DFT results

Q: What does r²SCAN+rVV10 give for SnVTiS6 in R3?
A: The density of states within about 0.2 eV of the Fermi level is 0.309 states/eV per atom.

Task: estimate the DFT-PBEsol result for Co5Ti3 in Cmmm.
Answer: density of states within about 0.2 eV of the Fermi level 0.662 states/eV per atom, spin polarisation near the Fermi level -14.81 % and largest spin moment on one atom 0.395 μB

Task: estimate the DFT-PBEsol result for Ni2Pd2Co3Mn in P-4m2.
Answer: elastic constant C44 129.9 GPa, Poisson's ratio (Hill average) 0.305, longitudinal speed of sound in a polycrystal 5.780 km/s, transverse speed of sound in a polycrystal 3.062 km/s and elastic Debye temperature 446.4 K

Task: estimate the HISS result for W2Mo2S5Te3 in P3m1.
Answer: calculated smallest direct gap 0.860 eV

Task: estimate the optB88-vdW result for LuNb2Al4 in I4/mmm (remark: without LO-TO splitting).
Answer: top optical phonon 383 cm-1

Task: estimate the MACE-MPA-0 (machine-learned potential) result for Cu4CoNb in F-43m.
Answer: longitudinal speed of sound in a polycrystal 5.512 km/s, transverse speed of sound in a polycrystal 2.813 km/s and elastic Debye temperature 402.7 K

Q: What does MACE-MPA-0 (machine-learned potential) give for LiGa3As2Se2 in P-4m2?
A: The energy of formation is -0.62 eV/atom.

Task: estimate the DFT (r2SCAN) result for MoTaCN in P3m1 ((0001) in-plane biaxial strain of +1%, no out-of-plane cell relaxation).
Answer: calculated band gap 0.00 eV

Task: estimate the mBEEF result for Pt2VS6 in R-3 (magnetic moments reversed on every other (10-11) plane).
Answer: net moment 0.00 μB/atom

Q: What does HSE06+D3 give for C8H16N2O8S2 in P-1?
A: The lattice constant a is 5.251 Å, the lattice constant b is 6.546 Å, the lattice constant c is 10.42 Å, the density is 1.690 g/cm³, the mean distance to the nearest neighbour is 1.142 Å and the shortest distance from S to its first shell of neighbours is 1.339 Å.
In experiments on it, a = 5.254, b = 6.59, c = 10.342 Å (single crystal, 125 K, single-crystal X-ray diffraction, on the paper's own axes).

Q: What does DFT (LDA) give for CoN in P63mc?
A: The density of states within about 0.2 eV of the Fermi level is 0.670 states/eV per atom and the mean Fermi velocity is 4.299 10⁵ m/s.

Task: estimate the DFT-PBEsol result for ordered Mg0.5Cd0.5S in P3m1.
Answer: hole mass (harmonic mean over directions) 0.508 m_e

Task: estimate the PET-OMAD-S+D3(BJ) (machine-learned potential) result for SnTl4Se8 in R3m (uniaxially strained by -2.25% along [0001]).
Answer: volume 26.9 Å³/atom

Task: estimate the DFT-PBEsol result for AlCoNbLi in F-43m.
Answer: hole mass (harmonic mean over directions) 0.358 m_e, shear modulus (Hill average) 99.72 GPa, Young's modulus (Hill average) 246.4 GPa, elastic constant C11 262.1 GPa and elastic constant C12 101.7 GPa

Q: What does DFT-PBEsol give for MnNd2O4 in I4/mmm (in the Nd2CuO4 lattice) (remark: doubtful)?
A: The largest spin moment on one atom is 2.792 μB.

Task: estimate the DFT (LDA) result for Re2WS4Se2 in P-6m2.
Answer: density of states within about 0.2 eV of the Fermi level 0.653 states/eV per atom

Q: What does DFT (r2SCAN) give for Cr4SrBaO8 in P-31m?
A: The volume is 14.9 Å³/atom.

Q: What does r²SCAN+D3(BJ) give for TaS2 in Fmm2?
A: The density of states within about 0.2 eV of the Fermi level is 0.753 states/eV per atom and the mean Fermi velocity is 2.682 10⁵ m/s.

Q: What does DFT (LDA) give for HfNa2BaSe4 in I-42m?
A: The calculated band gap is 2.28 eV.

Q: What does PET-OMat-S (machine-learned potential) give for Hf3Zr5Zn2 in Amm2?
A: The lowest optical phonon at the zone centre (negative if imaginary) is 72.78 cm⁻¹.

Q: What does LMBJ give for SnMg7O8 in R-3m (remark: doubtful: the gap is so narrow that the bands may be inverted)?
A: The hole mass (harmonic mean over directions) is 0.794 m_e.

Task: estimate the DFT-PBEsol result for Mo2Ta4ZrHfC6 in Pm ((010) in-plane biaxial strain of +1.5%, no out-of-plane cell relaxation).
Answer: density of states within about 0.4 eV of the Fermi level 0.335 states/eV per atom, energy relative to the unstrained cell 11.17 meV/atom and mean in-plane stress, positive in tension 9.496 GPa

Task: estimate the DD-RSH-CAM result for Pb2Cs4Cl4IBr3 in Amm2.
Answer: calculated band gap 4.30 eV

Q: What does hybrid DFT (HSE06) give for In3Ti2Hf3 in Immm?
A: The energy of formation is -0.18 eV/atom.

Q: What does DFT (r2SCAN) give for TiMnO4 in P21/c (-1% biaxial strain in the (001) plane)?
A: The volume is 9.7 Å³/atom.

Task: estimate the vdW-DF-cx result for ZnZr4Hf in P4/mmm (+0.75% (100) biaxial strain).
Answer: density of states within about 0.2 eV of the Fermi level 1.328 states/eV per atom

Q: What does optB86b-vdW give for O1-NiO2 in P-3m1 (uniaxially strained by -3% along [0001]) (remark: doubtful: it relaxed to a cell whose proportions differ from the given one's by over 8%)?
A: The hole mass (harmonic mean over directions) is 3.257 m_e, the energy relative to the unstrained cell is 1.716 meV/atom and the uniaxial stress, positive in tension is -1.432 GPa.

Q: What does rSCAN give for IrTiSi in Pnma (at 15 GPa)?
A: The density of states within about 0.4 eV of the Fermi level is 0.569 states/eV per atom.

Task: estimate the GLLB-SC result for MgSrPF in P4/nmm.
Answer: mean electron mass 0.48 m_e

Task: estimate the hybrid DFT (HSE06) result for In2Ta3Se6 in R32 (remark: doubtful: this method may have relaxed the cell to another structure than the given one).
Answer: density of states within about 0.4 eV of the Fermi level 0.255 states/eV per atom

Q: What does DFT-PBEsol give for KAlTe2 in P42/m (+3% biaxial strain in the (001) plane)?
A: The hole mass (harmonic mean over directions) is 0.905 m_e, the energy relative to the unstrained cell is 2.095 meV/atom and the mean in-plane stress, positive in tension is 0.318 GPa.

Q: What does hybrid DFT (HSE06) give for NbAg3SeTe3 in R3m?
A: The lattice constant a is 8.953 Å, the lattice constant c is 11.47 Å, the density is 5.496 g/cm³ and the mean distance to the nearest neighbour is 2.607 Å.